First-principles data

Formula, Space group, Method, Remark, Result, observed
CuTi₂SbO₆, Amm2, r2SCAN+rVV10, -, E_f -2.34 eV atom⁻¹, -
vanadium dioxyfluoride, Cc, r2SCAN, -, mass density 3.48 g/cm^3; energy above the lowest-energy combination of other phases 3 meV/atom; atomisation energy per atom 5.45 eV atom⁻¹, -
BeCdSn2As2, P63mc, r2SCAN+rVV10, -, magnetic moment 0.00 Bohr magnetons per atom, -
GaRuNbO₆, P-1, r2SCAN, -, magnetic moment 0.01 Bohr magnetons per atom, -
AlSnTaO₆, P312, r2SCAN+rVV10, -, mass density 7.42 g/cm^3; energy above the lowest-energy combination of other phases 85 meV/atom; atomisation energy per atom 6.37 eV atom⁻¹, -
copper tungstate, I4₁/a, r2SCAN+U, -, G-modulus 64 GPa; modulus of elasticity 169 GPa, -
Li₂AlBO₄, I-4, r2SCAN, -, mean atomic volume 8.6 Å3/atom, "Li2AlBO4 (P21/c): volume = 10.18 Å³/atom (293 K, diffraction)"
AlGe₅, C2/m, r2SCAN, -, mass density 4.92 g/cm^3; energy above the lowest-energy combination of other phases 32 meV/atom; atomisation energy per atom 3.80 eV atom⁻¹; N(E_F) 0.07 per eV per atom, -
Ag2SnTe3, Immm, r2SCAN+rVV10, -, bulk modulus B_0 63 GPa, -
V3Tc3MnRu, R-3m, r2SCAN, -, G-modulus 132 GPa; modulus of elasticity 338 GPa, -
Y₆O₈(O₂), C2/m, r2SCAN, -, mean atomic volume 13.4 Å3/atom, -
SrC₃, Immm, r2SCAN+rVV10, -, E_f 0.06 eV atom⁻¹, -
MoAu3P2, Cm, r2SCAN+rVV10, -, mean atomic volume 16.1 Å3/atom, -
Cr₂Cd₂C, P-3m1, PBEsol, -, E_f -0.01 eV atom⁻¹, -
4H-barium rhodate, -, PBEsol, the magnetic order is undecided, maximum magnetic moment on an individual atom 0.29 Bohr magnetons; net magnetization 0.10 T; magnitude of the spin polarisation P at the Fermi energy 22 %; E(lowest non-FM order) − E(FM) 2 meV per magnetic atom, -
Ta₄SnAs₅, Pmm2, r2SCAN+rVV10, -, mean atomic volume 18.4 Å3/atom, -